Simulation summary

compound & space group & system & theory & calculated band gap E_g [eV] & expt. \\
\hline
2H-copper(I) gallium oxide & - & -0.8% biaxial strain in the (0001) plane & HSE06+D3(BJ) & 2.26 & unstrained CuGaO2 (phase not stated): optical gap = 3.6 eV (direct absorption edge, at F and L points) \\
zinc pyroarsenate & C2/m, no. 12 & - & GGA-PBE & 1.75 & - \\
Janus SnSSe & P3m1 & - & LDA (VWN) & 0.59 & SnSSe (alloy, P-3m1): band gap = 1.59 eV (nanostructure, diffuse reflectance) \\
lead(II) zirconate & Amm2, no. 38 & - & GLLB-SC & 4.79 & - \\